Formula, Symmetry, Case, Theory, Remark, Result, experiment
HfSSe, P3m1, -, HSE06, -, theoretical bandgap energy 1.24 eV, -
Pd2CoNi, P-6m2, using the Fe2CoNi cell parameters, PBEsol, -, average nearest-neighbor distance 2.454 Å; mean distance d_avg of the 12 nearest atoms from the Pd site 2.464 Å, -
ordered Hg0.5Zn0.5Se, R3m, +0.8% (11-20) biaxial strain, PET-MAD-S 1.6 (machine-learned potential), -, volume 26.3 Å³ per atom, -
CdI2, P42/nmc, using the HgI2 cell parameters, r2SCAN+D4, -, hole effective mass (harmonic mean over directions) 0.741 mₑ, -
V2CSi, R-3m, +2.25% biaxial strain in the (0001) plane, SevenNet-l3i5 (machine-learned potential), -, volume 11.8 Å³ per atom, -
La2LuAlO6, R3, -, r2SCAN, -, theoretical bandgap energy 4.57 eV, -
In3AlGaAs5, Cm, -1% axial strain in the [010] direction, PET-MAD-S 1.6 (machine-learned potential), -, E_strained − E_unstrained 0.661 meV atom⁻¹; uniaxial tensile stress (negative in compression) -0.816 GPa, -
CdSnSb2, P3m1, +3% axial strain in the [0001] direction, PBEsol, -, volume 34.7 Å³ per atom, -
Ti2TaNbO8, Pm, +2.4% biaxial strain in the (100) plane, PBEsol, -, lattice parameter a 4.578 Å; lattice constant b 3.033 Å; unit-cell parameter c 9.704 Å; crystallographic density D_x 6.131 g/cc; average nearest-neighbor distance 1.971 Å; shortest O–X distance (X in the first shell) 1.937 Å, -
fcc Rh, -, -, r2SCAN, -, D(E) averaged from about 0.2 eV below to about 0.2 eV above E_F 1.247 states/eV per atom; average v_F 6.343 10⁵ m/s; Hill-averaged shear modulus G_H 161.2 GPa; isotropic Young's modulus in the Voigt–Reuss–Hill (VRH) scheme 406.1 GPa; C11 444.9 GPa; C12 199.9 GPa, "shear modulus = 150 GPa (298 K), Young's modulus = 379 GPa (fcc), C11 = 413 GPa (single crystal), C12 = 194 GPa (single crystal)"
double perovskite Ba2ZnMoO6, -, pressure: 4 GPa, HSE06@PBE, -, theoretical min. direct gap 4.138 eV, -
MoSSe, P-6m2, -, HSEsol, -, theoretical bandgap energy 1.16 eV, "MoSSe (P3m1): band gap = 1.96 eV (film, 1 layer, 13 K, scanning tunnelling spectroscopy)"
WMo2S6, -, sheet, TPSS, -, valence band maximum below the vacuum level 5.91 eV, -
GeNbCSn, Pmm2, -, PBE, -, D(E) averaged from about 0.2 eV below to about 0.2 eV above E_F 0.599 states/eV per atom; average v_F 4.377 10⁵ m/s, -
B3PAs2, Imm2, +1.6% (100) biaxial strain, r2SCAN, without LO-TO splitting, maximum zone-center phonon frequency (no LO-TO splitting) 745 cm⁻¹, -
Co2PtNi, Pmmm, -, SevenNet-0 (machine-learned potential), -, bulk elastic modulus 247 GPa, -
CaCd9Co2, P6/mmm, -, PBEsol, -, magnetization M 0.21 μB/atom, -
CdSnO3, R32, -, PBE, -, volume 13.3 Å³ per atom, -
Cu2InSb, P4/mmm, -, PBEsol, -, formation energy from the elements 0.21 eV/atom, -
Cd6SSe2Te3, P3m1, -, optB88-vdW, -, formation energy from the elements -0.57 eV/atom, -
GeSi2O6, C2, "(010)-plane biaxial strain: +1.5%, cell clamped out of plane", PBE, -, E_strained − E_unstrained 1.708 meV atom⁻¹; mean in-plane stress (negative in compression) 1.543 GPa, -
Fe4V4Ge7, I4/mmm, -, PBE, -, formation energy from the elements -0.17 eV/atom, -
ZrP2S6, Fdd2, -2.4% (100) biaxial strain, PET-MAD-S 1.6 (machine-learned potential), -, E_strained − E_unstrained 3.908 meV atom⁻¹; mean in-plane stress (negative in compression) -0.934 GPa, -
NdAlGe, I41md, -, WC, -, D(E) averaged from about 0.2 eV below to about 0.2 eV above E_F 5.053 states/eV per atom; spin polarisation in the vicinity of the Fermi level 93.61 %; max. atomic spin moment m_s 3.263 Bohr magnetons, "ordered moment = 3.03 μB (tetragonal LaPtSi type, for Nd, 1.5 K, single crystal neutron diffraction)"